Simulation summary

1. Zn4B6O13 (#217): HSE06 calculated least direct gap 5.66 eV; vs expt.: band gap 5.71 eV (UV cutoff edge in transmission)
2. silver tungsten sulfide (#121): HSE06+D3 calculated least direct gap 2.53 eV, calculated band gap with spin-orbit coupling 1.93 eV, density 5.47 g/cm³, energy above competing phases 195 meV/atom
3. RaB2O4 (R3c): HSE06 calculated least direct gap 6.34 eV
4. NiAlCrO4 (#74): r2SCAN+U calculated least direct gap 2.99 eV
5. ClO3F (#160): HSE06 calculated least direct gap 6.94 eV
6. Na2BiSbSe4 (#10): HSE06 calculated least direct gap 1.55 eV
7. Gd5Lu3O12 (#148): HSE06 calculated least direct gap 5.19 eV, calculated band gap with spin-orbit coupling 5.10 eV
8. Cs6KBi3F20 (#42): HSE06 calculated least direct gap 2.13 eV, calculated band gap with spin-orbit coupling 1.96 eV
9. Ni2RuWRe2O11F (P-1): r2SCAN calculated least direct gap 0.26 eV
10. 2H-silicon carbide: r2SCAN calculated least direct gap 4.48 eV; vs expt.: SiC (3C, F-43m): smallest direct gap 6.0 eV (298 K)
11. GaNbO4 (C2/m): HSE06 calculated least direct gap 5.41 eV, calculated band gap with spin-orbit coupling 5.12 eV
12. Ba3SbTe (#156): HSE06 calculated least direct gap 0.88 eV
13. CuHg2PCl2 (#122): HSE06 calculated least direct gap 1.60 eV, density 5.85 g/cm³, energy above competing phases 13 meV/atom
14. arsenic pentasulfide (#43): HSE06 calculated least direct gap 3.10 eV
15. Ca2LuSbO6 (P21/c): HSE06 calculated least direct gap 5.85 eV, calculated band gap with spin-orbit coupling 5.64 eV
16. BaB4N5H (#62): HSE06 calculated least direct gap 3.74 eV
17. MoSi2P4 (#160): r2SCAN calculated least direct gap 0.96 eV
18. CuBeAl2GeAs3S2 (#21): HSE06 calculated least direct gap 1.72 eV
19. TmCuO2 (#13): HSE06 (remark: 4f levels left out) calculated least direct gap 2.91 eV, calculated band gap with spin-orbit coupling 2.90 eV
20. Sr9Ir5O24 (#167): HSE06 calculated least direct gap 1.75 eV
21. indium(I) iodide (#63): HSE06 calculated least direct gap 1.63 eV, calculated band gap with spin-orbit coupling 1.55 eV
22. V3(BO3)2 (#163): HSE06 calculated least direct gap 3.59 eV, density 4.22 g/cm³, energy above competing phases 35 meV/atom
23. Rb3Li3Fe2F12 (#230): r2SCAN+U calculated least direct gap 4.03 eV
24. beta-gallium(III) selenide (#9): HSE06 calculated least direct gap 2.14 eV, calculated band gap with spin-orbit coupling 2.08 eV; vs expt.: band gap 2.28 eV (optical absorption edge), band gap 2.04 eV (β, 77 K, indirect, electroabsorption)